Calculations on MgCdIn4O8 in F-43m with PBEsol+D3(BJ) yield an average volume per atom of 13.2 A^3/atom.

With PET-OMat-S+D3(BJ) (machine-learned potential), we obtain for BeZn7S5Se3 in P3m1 a min. optical phonon freq. at Γ (imag. as negative) of 30.34 cm⁻¹, a mean κ_lat (T = 300 K) of 13.04 W/(m·K), a lattice thermal conductivity perpendicular to the c axis at 300 K of 14.63 W/(m·K), a c-axis phonon thermal conductivity κ_ph at T = 300 K of 9.847 W/(m·K) and a mean phonon thermal conductivity κ_ph at 300 K, excluding phonon-isotope scattering of 13.67 W/(m·K).

With MACE-MPA-0 (machine-learned potential), we obtain for PrNiSi2 in Amm2 a min. optical phonon freq. at Γ (imag. as negative) of 44.90 cm⁻¹.

With r2SCAN, we obtain for YLaO3 in R32 a min. optical phonon freq. at Γ (imag. as negative) of 118.0 cm⁻¹, a mean κ_lat (T = 300 K) of 5.394 W/(m·K), a lattice thermal conductivity perpendicular to the c axis at 300 K of 5.916 W/(m·K), a c-axis phonon thermal conductivity κ_ph at T = 300 K of 4.351 W/(m·K) and a mean phonon thermal conductivity κ_ph at 300 K, excluding phonon-isotope scattering of 5.395 W/(m·K).

With r2SCAN, we obtain for Mn3HgTe4 in Pm (remark: not the ground state) a theoretical density of 5.504 g/cm³, an average nearest-neighbor distance ⟨d_NN⟩ of 2.763 Å, a unit-cell edge length a of 7.418 Å, a cell length b of 4.547 Å, a lattice parameter c of 7.834 Å and a cell angle beta (conventional cell) of 90.03 deg.

Calculations on Zr5VC6 in P-3m1 with PBEsol yield a min. optical phonon freq. at Γ (imag. as negative) of 98.12 cm⁻¹, a 300 K lattice-scattering resistivity in the basal plane of 130.9 μΩ cm, a c-axis ρ_e-ph at 300 K of 112.1 μΩ cm, an electron-phonon coupling constant λ of 0.769 and an electron mean free path at 300 K of 2.711 nm.

With SevenNet-l3i5 (machine-learned potential), we obtain for Rh4Ga3Ge in P4/mmm a Hill shear modulus of 25.18 GPa, an E_Hill of 72.08 GPa, a stiffness matrix element C11 of 211.8 GPa, a stiffness matrix element C12 of 167.6 GPa, a stiffness matrix element C13 of 155.9 GPa and a stiffness matrix element C33 of 196.5 GPa.

Calculations on Na2ZnSnS4 in I-42m with HSE06 yield an E_f of -0.91 eV atom⁻¹.

With MACE-MPA-0 (machine-learned potential), we obtain for Be4Zn3CdSe8 in P1 a polycrystalline shear wave velocity of 2.567 km/s and a θ_D from elastic constants of 308.5 K.

Calculations on OsSi4P4 in P1 (+3% uniaxial strain along [010], other dimensions held) with HSE06 yield a computed minimum direct band gap of 2.647 eV.

With TASK, we obtain for elpasolite Cs2AgBiBr6 (under 4 GPa) a harmonic mean of the directional hole effective masses of 0.316 mₑ.

Calculations on HfNbSi2C4 in P3m1 with PBEsol yield an average volume per atom of 12.5 A^3/atom.

With r2SCAN, we obtain for TaRh2 in Cmcm (under biaxial strain of -1.2% in the (010) plane) a min. optical phonon freq. at Γ (imag. as negative) of 91.80 cm⁻¹.

Calculations on BaCdH2O2F2 in Pm with r2SCAN yield an average volume per atom of 14.3 A^3/atom.

With SevenNet-l3i5 (machine-learned potential), we obtain for LuPt in Cmcm (keeping the YPt lattice) (remark: without LO-TO splitting) a highest-frequency Γ mode without LO–TO splitting of 102 cm⁻¹.

Calculations on Hg3SSeTe in Imm2 with Stillinger-Weber (force field) (remark: without LO-TO splitting) yield a highest-frequency Γ mode without LO–TO splitting of 333 cm⁻¹.

With LDA, we obtain for Li4CuNI2 in Immm a min. optical phonon freq. at Γ (imag. as negative) of 56.52 cm⁻¹.

With PBEsol, we obtain for TaVIn in Imma a DOS within ~0.2 eV of E_F of 0.840 states/eV per atom, a Hill shear modulus of 75.11 GPa, an E_Hill of 196.3 GPa, a VRH Poisson's ratio of 0.307, a longitudinal wave speed c_L in a polycrystal of 4.885 km/s and a polycrystalline shear wave velocity of 2.579 km/s.

Calculations on Cs2CdSnCl6 in Fm-3m with WC yield a min. optical phonon freq. at Γ (imag. as negative) of -31.16 cm⁻¹.

With BEEF-vdW, we obtain for Ta3Nb3As3Sb2P in C2 an average volume per atom of 18.7 A^3/atom.

As measured, unstrained InN (wurtzite, P63mc) has a band gap of 0.7 eV (298 K, approximate). With rev-vdW-DF2, we obtain for wurtzite InN in P63mc (+1.5% shear strain between [1-100] and [0001]) a computed E_g of 0.00 eV.

With r2SCAN, we obtain for BaSb in P-6m2 a unit-cell edge length a of 5.459 Å, a lattice parameter c of 6.776 Å, a theoretical density of 4.921 g/cm³ and an average nearest-neighbor distance ⟨d_NN⟩ of 3.284 Å.

Calculations on ordered Mg0.6Hg0.4Te in R3m with LDA yield a computed minimum direct band gap of 0.423 eV.

As measured, Ni2B (I4/mcm) at ambient pressure has a volume of 8.82 Å³/atom (diffraction). Calculations on Ni2B in I4/mcm (under 1.5 GPa) with HSE06 yield an average volume per atom of 8.5 A^3/atom.